Calculated properties

Compound  Space group  System  Theory  Volume [Å³/atom]  experiment
CdCl2-type NiCl$_{2}$  -  -  vdW-DF-cx  19.3  volume = 20.31 Å³/atom (diffraction)
Ga$_{5}$P$_{2}$As$_{2}$Sb  Cm, monoclinic  -1.5% (001) biaxial strain  MACE-MPA-0 (machine-learned potential)  23.1  -
SnPbSSe  Pmm2, orthorhombic  -1.5% (001) biaxial strain  r²SCAN  27.1  -
Fe3Co2Pt  P-3m1  -  MACE-MPA-0 (machine-learned potential)  12.6  -